crystal, symmetry, experiment, method, atomic volume [Å³ per atom]
Yb-Zn-Sn compound YbZnSn, P6₃mc, volume 23.32 Å³/atom (diffraction), r2SCAN, 22.8
Sc-Ti-Rh-Al compound Sc₂TiRh₅Al₂, R3̄m, -, r2SCAN, 14.8
Ta₂Os₂Si (tantalum osmium silicide), P3̄m1, -, r2SCAN, 17.0
CaHfO₃ (calcium hafnium oxide), Pnma, -, r2SCAN+rVV10, 11.8